ZrH3 (space group P6_3/mmc, No. 194) | r²SCAN | density ρ 5.54 g/cm3 | energy relative to competing phases 246 meV/atom | E_coh per atom 3.40 eV per atom | DOS at EF 0.29 per eV per atom
(N2H4)(Se6Br4) (space group P-1, No. 2) | r2SCAN+D4 | heat of formation -0.10 eV per atom
Na2Sr(OH)2S·6H2O (space group Cm) | r2SCAN+rVV10 | density ρ 2.08 g/cm3 | energy relative to competing phases 68 meV/atom | E_coh per atom 3.65 eV per atom
NaCuS (space group P6_3/mmc, No. 194) | r²SCAN | atomic volume 17.7 Å³/atom
β-V2O5 (space group P2_1/m, No. 11) | HSE06 | calculated band gap 2.92 eV; vs lab value: V2O5 (orthorhombic layered (Pmmn)): optical gap = 2.38 eV (optical reflectance)
CaGdAgS3 (space group C2/m, No. 12) | r2SCAN+rVV10 | atomic volume 22.1 Å³/atom
NiTcO3 (space group Pnna, No. 52) | r2SCAN+U | calculated band gap 1.41 eV
KFeSe2 (space group C2/c, No. 15), element: Fe | PBEsol+U+V (U and V by linear response) | maximum local magnetic moment (PBEsol+U+V) 3.51 μ_B